Computed values

| crystal | space group | case | functional | remark | calculated direct band gap [eV] | measured |
|---|---|---|---|---|---|---|
| HfSiO$_4$ | F$\bar{4}$3m, #216 | +1.2% uniaxial deformation along [110] | GW (G0W0 from PBE) | - | 7.040 | - |
| CH$_3$N$_3$O$_2$Se | P$\bar{1}$, #2 | P = 8 GPa | DSH | - | 6.653 | - |
| Bi$_6$S$_2$Te$_7$ | C2/m, #12 | - | GW (G0W0 from r2SCAN) | - | 0.725 | - |
| C$_{10}$Br$_8$ | P2$_1$/c, #14 | - | PBEsol+D3(BJ) | - | 1.848 | - |
| C$_2$As$_2$F$_{12}$N$_2$Te$_4$ | P2$_1$/c, #14 | P = 3 GPa | HSE06+D3(BJ) | - | 1.969 | - |
| Sn$_3$SiS$_4$Se$_4$ | P2/m, #10 | cell parameters taken from Sn$_3$GeS$_4$Se$_4$ | HSE06+D3(BJ) | - | 1.740 | - |
| rhombohedral S | R-3 | at 1.5 GPa | evGW0@r2SCAN | - | 3.817 | - |
| Li3YAs2 | P-3m1 | - | GGA-PBEsol | doubtful: the gap is so narrow that the bands may be crossed or inverted | 1.042 | - |
| PbNbNO2 | P4/mmm | - | r²SCAN | - | 0.382 | - |
| anatase TiO$_2$ | - | - | MS0 | - | 2.993 | smallest direct gap 3.5 eV (anatase) |
| AgGaP$_2$Se$_6$ | P$\bar{3}$1c, #163 | (0001) biaxial strain, ε$_∥$ = +1%, ε$_⊥$ = 0 | r2SCANh | - | 1.550 | unstrained AgGaP2Se6 (α, orthorhombic, Pbca): band gap 2.6 eV |
| CSe2 | P42/mnm | - | optB88-vdW | - | 2.108 | - |
| Fr$_2$TiH$_6$ | P$\bar{3}$m1, #164 | - | RS-DDH | - | 3.805 | - |
| cubic BaSi$_2$ | - | (001)-plane biaxial strain: -1.2% | evGW@r2SCAN | doubtful | 0.308 | BaSi2 (Pnma): smallest direct gap 1.39 eV (film, 500 nm, 295 K, direct absorption edge from photocurrent spectrum) |
| TiSnPt$_2$S$_8$ | C2/m, #12 | +1.6% uniaxial deformation along [001] | SCAN | - | 0.903 | - |
| α-V$_2$O$_5$ | Pmmn, #59 | strained +1.5% in shear between [001] and [010] | GGA-PBEsol | - | 2.034 | unstrained V2O5 (Pmmn): smallest direct gap 2.3 eV (powder, diffuse reflectance) |